DFT results

formula	symmetry	case	method	volume [Å³/atom]	lab value
Rh3Cu	P4/mmm	-	TPSS	13	-
MgPd5	Cmmm	+1.2% isotropic strain within the (001) plane	PET-MAD-S 1.6 (machine-learned potential)	15	-
IrCuMg4	P4/mmm	-	HSE06 hybrid DFT	20	-
Cu2GaAlO4	Pmma	-	BLYP+D3	11	-
In3GaAlN5	R3m	-1.5% isotropic strain within the (10-10) plane	r2SCAN meta-GGA	13	-
AgLi2LaP2	P-3m1	-	PET-MAD-S 1.6 (machine-learned potential)	18	-
CuAgGeS2Te	Cm	-1.5% isotropic strain within the (010) plane	N12	22	-
WCu2Ag	P4/mmm	-	r2SCAN+SOC	14	-
uzonite (As4S5)	-	-	rVV10	25	volume 25.16 Å³/atom (diffraction)
Cs2KAl3Bi3H3	R3	-	TM	28	-
Pd3In	R-3m	-	r2SCAN meta-GGA	16	-
ScPd2Al3	P6/mmm	-	PET-OMat-S (machine-learned potential)	17	-
Ga2AlP3	Pmm2	-	r2SCAN meta-GGA	20	-
AgGa7	Fm-3m	-	r2SCAN meta-GGA	18	-
PtTiCuAl3	Pmm2	-	PET-OMAD-S (machine-learned potential)	17	-
KNa2VSe4	I-42m	-	r2SCAN-L	29	-